Calculations on yttrium scandium gallium nitride (YScGaN3) [P3m1] with LDA yield a computed widest gap near the Fermi level of 0.653 eV and a computed gap between filled and empty levels of 0.653 eV.
Calculations on the (100) facet of WGeSi [Cmcm] (9.3 Å slab) with PBEsol yield a work function of 4.50 eV.
Calculations on S substituting for Br in Cs2ClBr [P4/mmm] (under +1.2% of biaxial strain in the (001) plane, 1 in 8) with PBEsol yield a lattice constant a of 4.203 Å, a lattice constant c of 8.287 Å, a mean distance from the doped site to its 14 nearest neighbours of 3.868 Å and a change in volume per atom of 0.114 %.
With PBEsol, we obtain for tantalum niobium vanadium nitride (TaNb2V3N6) [P31m] a formation energy of -0.96 eV per atom.
Experimentally, TaVO5 (Pnma) has a volume of 16.19 Å³/atom (diffraction). With r2SCAN, we obtain for tantalum vanadium oxide (TaVO5) [P21/m] a volume of 12.9 Å³ per atom.
In experiments on LuIn3 (Pm-3m), a = 4.553 Å (diffraction). With PBEsol, we obtain for LuIn3 intermetallic [Pm-3m] a lattice constant a of 4.524 Å, a density of 9.314 g/cm³, a mean distance to the nearest neighbour of 3.199 Å and a shortest distance between two atoms of 3.199 Å.
With PBEsol, we obtain for a freestanding sheet of tantalum tungsten molybdenum sulfide (TaWMoS6) a density of states within about 0.4 eV of the Fermi level of 0.312 states/eV per atom.
Calculations on the point defect Sb_Si in thortveitite-type yttrium pyrosilicate (1 in every 6 substituted) with PBE0@PBE yield a computed widest gap near the Fermi level of 2.622 eV, a computed gap between filled and empty levels of 2.587 eV, a net spin moment of the cell of 1 μB and a largest spin moment on one atom of 0.172 μB.
With PBE, we obtain for zirconium vanadium telluride (ZrVTe8) [P422] a volume of 30.7 Å³ per atom.
Calculations on ZrSnSe4 [P2/m] with PBE+D3(BJ) yield a lattice constant a of 5.963 Å, a lattice constant b of 3.767 Å, a lattice constant c of 6.692 Å, a density of 5.812 g/cm³, a mean distance to the nearest neighbour of 2.694 Å and a β of the conventional cell of 92.21 °.
Calculations on tantalum niobium nitride (Ta3Nb5N8) [P3m1] with SCAN yield a density of states within about 0.4 eV of the Fermi level of 0.085 states/eV per atom.
Experiment gives SrGe2 (P-3m1) a = 4.104, c = 5.165 Å (diffraction). With PBE, we obtain for SrGe2 [P-3m1] a lattice constant a of 4.180 Å and a lattice constant c of 5.172 Å.